Simulation summary

Fe$_{4}$Co(10$\bar{1}$0) surface (#164), thickness t = 6.3 Å; HSE06; magnetic moment: 2.68 μB per atom
LiCl (F-43m); LAK; calculated band gap: 6.71 eV [measured: LiCl (Fm-3m): band gap = 9.4 eV]
CsTiSeS2 (P-1), (100) surface, 10.8 Å film; GAM; VBM depth below vacuum: 4.83 eV
ZrVS$_{2}$Se$_{2}$ (#164); r2SCAN+D3(BJ); density of states within about 0.4 eV of the Fermi energy: 0.349 states/eV per atom; DOS spin polarization near E$_{F}$: 76.72 %; highest spin magnetic moment among all atomic sites: 1.379 μ_B
LiTiNO (#59), neutral V$_{Li}$, 32 atoms per supercell, pure elements as reference; MS-PBEl (remark: doubtful: it includes the strain energy of another functional's geometry); energy of formation: 3.76 eV
PdGeSe$_{4}$ (#10), two-dimensional crystal, number of layers: 1; PBEsol+DMFT; largest local d moment surviving at long times in the paramagnet: 0.026 μ_B; largest equal-time local magnetic moment of any d shell: 0.966 μ_B
Co$_{2}$PtNi$_{2}$(001) surface (#12), thickness t = 12.1 Å; HSEsol (remark: doubtful: the run may have ended in a false, metastable or unconverged electronic or spin state); work function Φ: 4.09 eV
MgLa2TiO6 (C2/m), neutral Mg-on-La antisite, 30-atom cell; HSE06; calculated largest energy gap near the Fermi level: 2.556 eV; calculated energy gap between occupied and unoccupied states: 2.407 eV; net spin magnetization integrated over the cell: 1 μ_B; highest spin magnetic moment among all atomic sites: 0.472 μ_B
SrCa$_{2}$Zn$_{2}$ (#65); rev-vdW-DF2; density of states within about 0.2 eV of the Fermi energy: 0.808 states/eV per atom
AuIn$_{2}$ (#157), Pd$_{Au}$ (site 1 of 2), 1 out of 9; TM (remark: doubtful: it includes the strain energy of another functional's geometry); substitution energy: -0.74 eV
Na$_{2}$HgSnSe$_{4}$(100) surface (#82), thickness t = 10.1 Å; PBEsol; CBM depth below vacuum: 3.84 eV
Ge$_{2}$O$_{3}$ (#148), two-dimensional crystal, number of layers: 1; HSE06; calculated minimum direct band gap: 5.117 eV
NiAuAgIn$_{2}$(11$\bar{2}$0) surface (#156), thickness t = 8.8 Å; r²SCAN; surface energy γ: 0.91 J/m2
NbW$_{2}$SnS$_{8}$ (#156), neutral V$_{S}$ (site 4 of 8), calculated in a cell of 36 atoms; optB88-vdW; density of states within about 0.4 eV of the Fermi energy: 0.184 states/eV per atom
LaPd$_{2}$Al$_{4}$Si (#129), neutral V$_{Pd}$ (8-fold site), calculated in a cell of 32 atoms; r²SCAN; average outward relaxation of the first-neighbor shell around the defect: -0.059 Å; largest displacement magnitude among host-lattice atoms: 0.060 Å
nevskite (BiSe) (#164), Nb$_{Bi}$ (site 1 of 3), 1 out of 18; HSE12 (remark: doubtful: the moment doesn't fit the electron count, so bands are partly filled on this k-mesh); calculated energy gap between occupied and unoccupied states: 0.000 eV; net spin magnetization integrated over the cell: 1.5 μ_B; highest spin magnetic moment among all atomic sites: 1.577 μ_B